Volume: theory against experiment

### Na4UO2(CO3)3 (Cc)
| source | value | notes |
|---|---|---|
| DFT-r2SCAN | 12.54 Å³/atom | calculated |
| DFT-HSE06 | 12.84 Å³/atom | calculated |
| experiment | 12.68 Å³/atom | 298 K, diffraction |

### EuAgSb (P63/mmc)
| source | value | notes |
|---|---|---|
| DFT-r2SCAN | 27.08 Å³/atom | calculated |
| r²SCAN+rVV10 | 26.36 Å³/atom | calculated |
| experiment | 27.03 Å³/atom | diffraction |

### Yb5Si3O12S (P63/m)
| source | value | notes |
|---|---|---|
| DFT-r2SCAN | 12.64 Å³/atom | calculated |
| experiment | 12.64 Å³/atom | diffraction |

### Li5Ca7Sn11 (Cmcm)
| source | value | notes |
|---|---|---|
| DFT-r2SCAN | 27.38 Å³/atom | calculated |
| experiment | 27.36 Å³/atom | 293 K, diffraction |